{"compound": "Sr₃GeO", "space_group": "No. 62", "system": "at 4 GPa", "method": "r2SCAN", "V/N [Å^3/atom]": 24.2, "observed": "Sr3GeO (Pnma) at ambient pressure: volume 25.73 Å³/atom (diffraction)"}